| crystal | space group | system | functional | remark | result | expt. |
|---|---|---|---|---|---|---|
| MgSnPb2Te4 | C2/m | - | DFT-HSE06 | - | computed direct gap Eg,dir 1.002 eV | - |
| CuLi4Br5 | R3m | under uniaxial strain of +1% in the [11-20] direction | DFT-PBEsol | - | computed Eg 1.58 eV | - |
| Sc2Cu6Ge | C2/m | at 6 GPa | DFT-PBEsol | - | density of states within about 0.2 eV of the Fermi energy 0.519 states/eV per atom | - |
| Hf2CrMn3 | R-3m | +2.4% biaxial strain in the (10-10) plane | DFT-PBEsol | - | volume 14.2 Å^3/atom | - |
| IrSeF | P3m1 | - | r2SCAN+D3(BJ) | - | c13 33.70 GPa; c33 48.41 GPa; c44 23.52 GPa; isotropic Poisson ratio (VRH) 0.261 | - |
| BaSe | P63/mmc | - | DFT-PBEsol | - | lattice parameter a 4.491 Å; lattice constant c 7.936 Å; calculated density 5.183 g/cm³; mean nearest-neighbour (NN) spacing 3.265 Å | BaSe (cubic, Fm-3m): density = 5.02 g/cm³ (298 K) |
| Gd3SbO3 | C2/m | P = 20 GPa | HISS | not the ground state | computed Eg 1.21 eV | - |
| A15 Ta | - | - | DFT-PBEsol | - | calculated density 16.63 g/cm³; mean nearest-neighbour (NN) spacing 2.702 Å; lattice parameter a 5.248 Å; mean distance between the Ta site and its first-shell neighbors 3.024 Å | a = 5.295 Å (A15 (beta-W type), 293 K, powder X-ray diffraction); Ta (Im-3m): density = 16600 kg/m³ (at STP) |
| AlAuPdHf | F-43m | - | MACE-MPA-0 (machine-learned potential) | - | lowest Γ-point phonon frequency excluding acoustic modes (imaginary reported as negative) 73.39 cm^-1 | - |
| MoTaTi4Zr2Ge4 | I4mm | - | optB88-vdW | - | density of states within about 0.4 eV of the Fermi energy 0.717 states/eV per atom | - |
| InSiTe3 | - | 2D form, under an in-plane biaxial strain of -1.5% | DFT (LDA) | - | valence band maximum below the vacuum level 5.21 eV | - |
| VAgO3 | R-3 | - | DFT-HSE06 | - | computed Eg 2.61 eV | - |
| GaAg5As | P4/mmm | - | TPSS | - | reflectivity R(λ = 589 nm) 59.58 %; RI at 589 nm 1.821; optical extinction coefficient at a wavelength of 589 nm 3.172; RI at 193 nm 1.032; optical extinction coefficient at a wavelength of 193 nm 1.585 | - |
| Hf4CO | I41md | - | MS-B86bl | - | density of states within about 0.4 eV of the Fermi energy 0.416 states/eV per atom | - |
| WNiSr2O6 | I4/m | - | DFT-PBEsol | - | magnetic moment per atom 0.20 Bohr magnetons per atom | - |
| AgPdZrMg | F-43m | fixed MgZrPdZn cell | PET-OMat-S (machine-learned potential) | - | shear modulus (VRH average) 28.90 GPa; polycrystalline Young's modulus (Hill) 80.53 GPa; c11 148.0 GPa; c12 114.4 GPa; c44 41.55 GPa; isotropic Poisson ratio (VRH) 0.393 | - |
| ZrAl2BaO6 | R32 | - | DFT-HSE06 | - | heat of formation -2.98 eV atom⁻¹ | - |
| NpSe | Fm-3m | - | LDA (VWN) | - | magnetic moment per atom 2.04 Bohr magnetons per atom | - |
| Sr3GeH2 | Cmcm | - | rev-vdW-DF2 | doubtful: it includes the strain energy of another functional's geometry | heat of formation -0.56 eV atom⁻¹ | - |
| CaC2 | P-1 | - | HSE06@PBE | - | computed Eg 2.64 eV | - |
| Ni2Co2RuSi10 | R3m | P = 3 GPa | DFT-HSE06 | - | density of states within about 0.4 eV of the Fermi energy 0.207 states/eV per atom | - |
| Zr2BiAs | R-3m | - | r2SCAN+rVV10 | - | density of states within about 0.2 eV of the Fermi energy 0.436 states/eV per atom; mean Fermi speed 3.946 10⁵ m/s | - |
| AlAg3S4 | I-42m | - | MACE-MPA-0 (machine-learned potential) | - | c44 14.44 GPa; isotropic Poisson ratio (VRH) 0.433 | - |
| AlPt5Ge | P4/mmm | fixed Pt5InGe cell | DFT-HSE06 | - | computed Eg 0.00 eV | - |